Calculated properties

| Formula | Symmetry | System | Theory | Remark | Result | observed |
|---|---|---|---|---|---|---|
| PbMgSSe | R3m | - | PET-OMat-S (machine-learned potential) | without LO-TO splitting | highest optical phonon frequency at Γ 227 cm^-1 | - |
| ScAlO3 perovskite | Pnma | (001) surface, 9.8 Å film | PBE | - | conduction band minimum below the vacuum level 2.87 eV | - |
| ordered Mg0.75Zn0.25O | Cmmm | - | r²SCAN+rVV10 | - | calculated bandgap energy 4.17 eV | - |
| LaNbO4 | I41/a | Sn substituting for Nb, 1 in 4 | LAK | - | total spin magnetic moment of the cell 1 Bohr magnetons; largest local spin magnetic moment μ_spin 0.119 Bohr magnetons | - |
| wurtzite gallium(III) phosphide | - | Hg_Ga center, 1 in 18 | PBE | - | calculated max. energy gap near EF 1.251 eV; calculated electronic gap between occupied and empty levels 0.000 eV | GaP (P63mc): band gap = 2.19 eV (nanostructure, film, 10 K, photoluminescence excitation) |
| lanthanum scandium silicide (LaScSi) | I4/mmm | (100)-oriented surface, 4.3 Å film | PBE | - | ⟨dNN⟩ 2.804 Å; film thickness (nucleus to nucleus) 3.019 Å; shortest interatomic contact 2.655 Å | - |
| alpha-tin(II) sulfide | Pnma | two-dimensional (2D) nanosheet, 3 layers | HSE06@PBE | doubtful | calculated bandgap energy 1.32 eV | SnS (orthorhombic monolayer, Pnma): optical gap = 1.4 eV (monolayer, UV-visible absorption) |
| yttrium orthoaluminate | R-3c | (11-20)-oriented surface, 5.3 Å film | HSE06@PBE | - | calculated minimum direct band gap 5.541 eV | - |